Calculated properties

When β-lead fluoride is calculated with r²SCAN0, the Debye temp. is 236 K. In experiments on it, the Debye temperature is 221.2 K (fluorite, 300 K, from elastic constants, from room-temperature elastic constants, Hill average, ultrasonic pulse). When half-Heusler titanium nickel tin is calculated with r²SCAN0, the Debye temp. is 434 K. As measured, TiNiSn (F-43m) has a Debye temperature of 417 K (calorimetric, low-temperature specific heat). When alpha-Sm [R-3m] is calculated with B3LYP (remark: perhaps far from converged in the k-mesh), the Debye temp. is 172 K. As measured, it has a Debye temperature of 169 K (α, 0 K, from elastic constants). We ran r²SCAN0 on W [Im-3m] and found that its Debye temp. is 419 K. In experiments on it, the Debye temperature is 315 K (bcc, calorimetric). We ran HSE06+D3 on Tl (thallium) [P6_3/mmc, hexagonal] and found that its Debye temp. is 95.6 K. Measurements on it find a Debye temperature of 78 K (low-temperature value). We ran B3LYP on LaV2Al20 [Fd-3m] and found that its Debye temp. is 508 K. Experimentally, LaV2Al20 (Fd-3m) has a Debye temperature of 510 K (calorimetric, approximate value, specific heat). When Lu [P63/mmc] is calculated with PBE0, the Debye temp. is 216 K. Measurements on it find a Debye temperature of 165 K. We ran hybrid DFT (HSE06) on α-Zr [P63/mmc] and found that its Debye temp. is 331 K. Measurements on it find a Debye temperature of 291 K (calorimetric, low-temperature limit). We ran PBE0 on EuOs4Sb12 [Im-3] and found that its Debye temp. is 300 K. Measurements on it find a Debye temperature of 304 K (filled skutterudite, single crystal, calorimetric, fitted together with an Einstein mode). We ran r²SCAN0 on AlB2-type tantalum diboride [P6/mmm, hexagonal] and found that its Debye temp. is 678 K. In experiments on it, the Debye temperature is 545 K. We ran PBE0 on zinc-blende AlAs [F-43m] and found that its Debye temp. is 406 K. Measurements on it find a Debye temperature of 417 K (sphalerite). When CoSb2O6 (cobalt antimonate) [P4_2/mnm, tetragonal] is calculated with r²SCANh, the Debye temp. is 588 K. When α-Zn3P2 [P42/nmc] is calculated with hybrid DFT (HSE06), the Debye temp. is 362 K. When Zn3P2 (P42/nmc) is measured, the Debye temperature is 320 K (tetragonal). We ran HSE06+D3 on Ba2BiFeS5 [Pnma] and found that its Debye temp. is 235 K. We ran hybrid DFT (HSE06) on Ir2EuSi2 [I4/mmm, tetragonal] and found that its Debye temp. is 382 K. Experiment gives it a Debye temperature of 270 K (single crystal, calorimetric, low-temperature specific heat). We ran hybrid DFT (HSE06) on Zn2EuP2 [P-3m1, trigonal] and found that its Debye temp. is 354 K. When Bi2Ca [Cmcm, orthorhombic] is calculated with HSEsol, the Debye temp. is 168 K. Measurements on it find a Debye temperature of 157 K (orthorhombic ZrSi2 type, single crystal, calorimetric, low-temperature specific heat in 500 Oe). We ran HSE06+D3 on diamond cubic Si [Fd-3m] and found that its Debye temp. is 662 K. In experiments on it, the Debye temperature is 658 K (value at 0 K). When fcc strontium is calculated with hybrid DFT (HSE06), the Debye temp. is 116 K. In experiments on it, the Debye temperature is 147 K (low temperature). When NaCl-type yttrium monosulfide is calculated with r²SCAN0, the Debye temp. is 367 K. Experiment gives it a Debye temperature of 358 K (single crystal, calorimetric, low-temperature specific heat). We ran DFT (r2SCAN) on Ca2CuO3 (dicalcium cuprate) [Immm, orthorhombic] and found that its Debye temp. is 570 K. Experiment gives Ca2CuO3 (Immm) a Debye temperature of 513 K (polycrystal, calorimetric, heat capacity fit). We ran r²SCANh on orthorhombic I [Cmce] and found that its Debye temp. is 102 K. In the lab, it shows a Debye temperature of 106 K (calorimetric, fitted to heat capacity curve). We ran B3LYP on full-Heusler SnHfNi2 [Fm-3m, cubic] and found that its Debye temp. is 279 K. When it is measured, the Debye temperature is 280 K (calorimetric, low-temperature specific heat). We ran hybrid DFT (HSE06) on Nb2CAs MAX phase and found that its Debye temp. is 580 K. Experimentally, it has a Debye temperature of 520 K (211 MAX phase, calorimetric). When CaMgSi (calcium magnesium silicide) [Pnma, orthorhombic] is calculated with r²SCANh, the Debye temp. is 516 K. When zinc-blende AlP [F-43m] is calculated with PBE0, the Debye temp. is 566 K. When it is measured, the Debye temperature is 687 K (300 K). We ran HSEsol on B20 iron germanide [P2_13, cubic] and found that its Debye temp. is 373 K. In experiments on it, the Debye temperature is 390 K (cubic B20, single crystal, calorimetric, low-temperature specific heat). We ran PBE0 on EuAuSb [P63/mmc] and found that its Debye temp. is 205 K. We ran r²SCAN0 on rock-salt vanadium monoxide [Fm-3m, cubic] and found that its Debye temp. is 697 K. Experiment gives VO (Fm-3m) a Debye temperature of 614 K. We ran B3LYP on antifluorite magnesium germanide and found that its Debye temp. is 456 K. In the lab, Mg2Ge (Fm-3m) shows a Debye temperature of 488 K. When B1 niobium carbide is calculated with hybrid DFT (HSE06), the Debye temp. is 805 K. In the lab, it shows a Debye temperature of 790 K (calorimetric, T³ term of the low-temperature heat capacity). We ran HSEsol on paraelectric cesium dihydrogen phosphate and found that its Debye temp. is 249 K.